DFT results

hexagonal H₄NF in P6₃mc (+1% biaxial strain in the (0001) plane, other dimensions held) was studied in LDA, where its lowest optical phonon at the zone centre (negative if imaginary) equals 64.41 cm⁻¹, its mean electronic relative permittivity equals 1.832, its long-wavelength refractive index (mean over directions) equals 1.353 and its birefringence (extraordinary less ordinary index) equals 0.001. Experimentally, unstrained H4NF (solid, P63mc) has a refractive index of 1.315 (at 589 nm, hexagonal).

Within r2SCAN, monoclinic PdNi₃Ge₄ in Pm is found to have a density of states at the Fermi level of 0.255 states/eV per atom.

Within MACE-MPA-0 (machine-learned potential), ScTaAg2Ga2 in Pmc21 (remark: without LO-TO splitting) is found to have a highest zone-center phonon frequency of 222 cm⁻¹.

tetragonal Gd₂O₂Te in I4/mmm was studied in PBEsol, where its mean electron effective mass equals 3.62 electron masses.

Within PBEsol, trigonal Ag₂CoAl in P3m1 (at 2.5 GPa) is found to have a volume of 14.3 Å³ per atom.

rock-salt HgS in Fm-3m (on the lattice of CdS) was studied in revPBE, where its elastic Debye temperature equals 197.0 K. Measurements on unstrained HgS (phase not stated) find a Debye temperature of 152 K (calorimetric, extrapolated to 0 K).

Within HSEsol, TiVO4 in Pmc21 is found to have a largest spin moment on one atom of 0.770 μB.

Within SevenNet-l3i5 (machine-learned potential), orthorhombic In₂GaAs₃ in Imm2 (-1% biaxial strain in the (001) plane) is found to have a lowest optical phonon at the zone centre (negative if imaginary) of 56.36 cm⁻¹.

rutile HfO2 in P42/mnm was studied in PBE, where its elastic constant C33 equals 480.6 GPa, its elastic constant C44 equals 109.9 GPa and its Poisson's ratio (Hill average) equals 0.289. In experiments on HfO2 (phase not stated), the Poisson's ratio is 0.2.

Within PBE+D3, rhombohedral HgMgSeTe in R3m is found to have a volume of 24.8 Å³ per atom.

B2 RhFe in Pm-3m was studied in MACE-MPA-0 (machine-learned potential), where its formation energy equals -0.04 eV per atom.

trigonal Hg₂Mg₄Se₅Te in P3m1 was studied in SevenNet-l3i5 (machine-learned potential), where its lowest optical phonon at the zone centre (negative if imaginary) equals 18.71 cm⁻¹.

Within PBEsol, cubic AlF₃ (+1.5% uniaxial strain along [001]) is found to have a lowest optical phonon at the zone centre (negative if imaginary) of 206.4 cm⁻¹, a mean electronic relative permittivity of 1.915, a long-wavelength refractive index (mean over directions) of 1.384 and a birefringence (extraordinary less ordinary index) of 0.004. Measurements on unstrained AlF3 (R-3c) find a refractive index of 1.35 (at 500 nm).

cubic MoBr₆ in Im3̄m was studied in HSE06, where its theoretical smallest direct gap equals 1.662 eV.

Within PW91+SOC, a sheet of MoO3 (+1% uniaxial strain in its plane, at right angles to a shortest lattice vector) is found to have a theoretical band gap of 2.06 eV.

Within PBE, rhombohedral ScRuFe₂O₆ in R3 (remark: doubtful) is found to have a volume of 10.8 Å³ per atom.

rutile VO₂ in P4₂/mnm was studied in PBEsol, where its net magnetic moment equals 0.33 μB per atom.

Within PET-MAD-S 1.6 (machine-learned potential), TiSiO4 in Cmmm is found to have a volume of 9.1 Å³ per atom.

K3NaCr2O8 in P-3m1 (-3% uniaxial strain along [0001]) was studied in LDA, where its theoretical smallest direct gap equals 3.006 eV.

Within PBE, Ag3Al3N2F6 in P-4m2 (at 8 GPa) is found to have a density of states within about 0.4 eV of the Fermi level of 0.174 states/eV per atom.

cubic La₃Sn in Pm3̄m was studied in r²SCAN+D3(BJ), where its volume equals 31.3 Å³ per atom. Experiment gives it a volume of 33.65 Å³/atom (diffraction).

A nanosheet of WTe₂ (-1% biaxial strain in its plane) was studied in r2SCAN, where its energy relative to the unstrained cell equals 2.703 meV/atom and its mean in-plane stress, positive in tension equals -1.177 N/m.

monoclinic NaBiO₂ in C2/c (+0.75% uniaxial strain along [001]) was studied in PBE, where its hole mass (harmonic mean over directions) equals 0.673 m_e, its energy relative to the unstrained cell equals 0.288 meV/atom and its uniaxial stress, positive in tension equals 0.886 GPa.

C15 CaNi2 in Fd-3m was studied in vdW-DF-cx, where its formation energy equals -0.14 eV per atom.

Within SevenNet-l3i5+D3(BJ) (machine-learned potential), tetragonal LiNaTa₂O₆ in P4/mmm is found to have an elastic constant C44 of 63.94 GPa, a Poisson's ratio (Hill average) of 0.283, a longitudinal speed of sound in a polycrystal of 7.172 km/s, a transverse speed of sound in a polycrystal of 3.945 km/s and an elastic Debye temperature of 566.0 K.

Within PBE+D3(BJ), ZnO in F-43m is found to have a lattice constant a of 4.595 Å, a density of 5.572 g/cm³, a mean distance to the nearest neighbour of 1.990 Å and a shortest distance from Zn to another atom of 1.990 Å. Measurements on ZnO (F-43m) find a = 4.47 Å (zinc-blende). Measurements on ZnO (zincite, P63mc) find a density of 5.66 g/cm³ (293 K).

Within r2SCAN, a nanosheet of SnPtS₂Se₂ (+2% uniaxial strain in its plane, at right angles to a shortest lattice vector) is found to have a mean electron effective mass of 0.47 electron masses.

tetragonal MnCo₂Pd in P4mm was studied in optB86b-vdW, where its net magnetic moment equals 1.83 μB per atom.

rhombohedral Ba₂Hf₇Se₁₆ in R3̄ was studied in SevenNet-l3i5+D3(BJ) (machine-learned potential) (remark: without LO-TO splitting), where its highest zone-center phonon frequency equals 235 cm⁻¹.

SnTeO4 in Cmmm was studied in r2SCAN (remark: doubtful: it includes the strain energy of another functional's geometry), where its formation energy equals -1.28 eV per atom.

Within PET-OMat-S (machine-learned potential), tetragonal Fe₄CoPd₅ in P4/mmm is found to have a volume of 13.7 Å³ per atom.

Within PBE, B2 RuNb in Pm-3m is found to have a density of states within about 0.2 eV of the Fermi level of 1.599 states/eV per atom and a mean Fermi velocity of 3.068 10⁵ m/s.